Simulation summary

Calculations on CoNi3Pt2 [C2/m] with r2SCAN yield a B$_{0}$ of 220 GPa.
Calculations on CsCl-type ScPd with r2SCAN yield a B$_{0}$ of 122 GPa.
Calculations on AsSe2 [C2/m] with r2SCAN+rVV10 yield a B$_{0}$ of 30 GPa.
Calculations on YBO$_{3}$ [R-3c] with r2SCAN+rVV10 yield a B$_{0}$ of 151 GPa. Experiment gives YBO3 (monoclinic pseudo-vaterite, C2/c) a bulk modulus of 164 GPa (high-pressure powder XRD).